Calculated properties

## ordered WSnS$_{2.5}$Te$_{1.5}$ (P3m1, no. 156), -0.5% biaxial strain in the (0001) plane
r2SCAN+D3(BJ) results
volume: 23 Å³ per atom

## InCa$_{2}$ (Pnma, no. 62), +2% biaxial strain in the (001) plane
r2SCAN meta-GGA results
volume: 33 Å³ per atom
experiment: unstrained InCa2 (Pnma): volume = 32.53 Å³/atom (diffraction)

## Se$_{3}$Cl$_{2}$ (P2$_{1}$/c, no. 14), -1.2% uniaxial strain along [100]
DFT-LDA results
volume: 23 Å³ per atom

## AlGa$_{2}$P$_{3}$ (P3m1, no. 156), -1% biaxial strain in the (0001) plane
GFN1-xTB (tight binding) results
volume: 22 Å³ per atom

## ScInN2 (R-3m), -1% biaxial strain in the (0001) plane
DFT (PBE) results
volume: 12 Å³ per atom

## NbVWS8 (Cm), at 2 GPa
rev-vdW-DF2 results
volume: 25 Å³ per atom

## ordered Cd$_{0.75}$Zn$_{0.25}$S$_{0.25}$Se$_{0.75}$ (Cm, no. 8)
Stillinger-Weber (force field) results
volume: 26 Å³ per atom

## Ge2TiSnO6 (R3m)
DFT (PBEsol) results
volume: 13 Å³ per atom

## Be$_{2}$KBO$_{3}$F$_{2}$ (R$\bar{3}$c, no. 167)
DFT (PBEsol) results
volume: 12 Å³ per atom
experiment: volume = 11.77 Å³/atom (298 K, diffraction)

## GeBiSbS4 (I-4m2)
r2SCAN meta-GGA results
volume: 24 Å³ per atom

## HgZnTe2 (R3m), -1.2% biaxial strain in the (0001) plane
DFT (PBEsol) results
volume: 31 Å³ per atom

## CoCuS$_{2}$ (P$\bar{6}$m2, no. 187)
PBE+D3(BJ) results
volume: 16 Å³ per atom